Simulation summary

LaBiS (space group P4/nmm, No. 129) / vdW-DF-C09 / calculated energy gap 0.00 eV
CsRbPdH4 (space group I-4m2, No. 119) / B1WC / calculated energy gap 3.78 eV
Cu2BiAlSe4 (space group I-42m), on the lattice of Cu2TlAlSe4 / HSE06 hybrid DFT / calculated energy gap 0.81 eV
ordered RuNiCuAl0.5Ga0.5 (space group P4mm, No. 99) / HSE06 hybrid DFT / calculated energy gap 0.00 eV
C12H4Cl4Se2S4 (space group P-1, No. 2) / HSE06 hybrid DFT / calculated energy gap 0.22 eV
BaCu2S2 (space group I4/mmm, No. 139), [001], [100] shear strain component = +5.4% / PBE0 / calculated energy gap 1.56 eV; vs observed: unstrained BaCu2S2 (phase not stated): band gap = 2.3 eV
Ag8Ni (space group I4/mmm, No. 139), (001) biaxial strain, ε = -1.5% / HSE12 / calculated energy gap 0.00 eV
W2MoGe6 (space group C222, No. 21) / vdW-DF2 / calculated energy gap 0.00 eV
Ag2As2S7 (space group C2/m, No. 12) / HSE06 hybrid DFT / calculated energy gap 0.00 eV
Nb4WCr3N4 (space group Amm2, No. 38) / HSE06 hybrid DFT / calculated energy gap 0.00 eV
In3GaAl2N6 (space group Pm, No. 6), Pm site ordering, fraction of unlike pairs = 50% / DD-RSH-CAM / calculated energy gap 2.01 eV
Cu3Ni3Sn2 (space group Pm), -1.2% biaxial strain in the (010) plane / PBEsol+DMFT / calculated energy gap 0.00 eV
Mg5Y (space group P4/mmm, No. 123) / HSEsol / calculated energy gap 0.00 eV
Ba3Au2Zn2P4 (space group P-3m1), at 4 GPa / DFT-LDA / calculated energy gap 0.00 eV
Mo5W4Al (space group P4/mmm, No. 123) / rVV10 / calculated energy gap 0.00 eV
Ta2InSe2S2 (space group Imm2) / N12 / calculated energy gap 0.00 eV
HfTaNb2Ni4Si8 (space group I4mm, No. 107), spin polarization neglected / HSEsol / calculated energy gap 0.00 eV
In4HgSe3 (space group P2/c, No. 13), fixed In4HgTe3 cell / SG4 / calculated energy gap 0.00 eV
Ru2B3 (space group P63/mmc, No. 194), (11-20) biaxial strain, ε = +2% / r2SCAN meta-GGA / calculated energy gap 0.00 eV
wolframite-type ScTaO4 (space group P2/c), +1.2% uniaxial strain along [010] / GW (G₀W₀@HSE06) / calculated energy gap 6.47 eV
Mg3HgN2O (space group P4/mmm, No. 123) / TM / calculated energy gap 0.00 eV
C6H9N3S2 (space group P21) / DFT-LDA / calculated energy gap 1.63 eV
YNbSe4 (space group I41/a, No. 88), 4 GPa / HSE06 hybrid DFT / calculated energy gap 1.06 eV
Ca2MgTe3 (space group Immm, No. 71) / mTASK / calculated energy gap 3.11 eV
Zn2GaMg (space group Pmma, No. 51), ε_[001] = -2%, uniaxial / HSE06 hybrid DFT / calculated energy gap 0.00 eV
Ti3Pt4 (space group I4/mmm, No. 139) / rMS-RPBEl / calculated energy gap 0.00 eV
Ba2GeS3 (space group C2/c, No. 15) / SOGGA / calculated energy gap 2.00 eV
Ti3C2Si (space group P63/mmc, No. 194) / HSEsol / calculated energy gap 0.00 eV; vs observed: band gap = 0 eV (a metal, no gap)
PdPt3Sn8 (space group Pm-3m, No. 221) / AM05 / calculated energy gap 0.00 eV
Fe2CoAl2Ga2 (space group Fmmm, No. 69), (001) biaxial strain, ε = -1.5% / HSE06 hybrid DFT / calculated energy gap 0.00 eV
KTlInF7 (space group Immm, No. 71), Imm2 site ordering, fraction of unlike pairs = 100% / HSE06 hybrid DFT / calculated energy gap 4.60 eV
Sn3Sb2Se6 (space group P-31m, No. 162), [11-20], [0001] shear strain component = +1.5% / HSE06 hybrid DFT / calculated energy gap 0.00 eV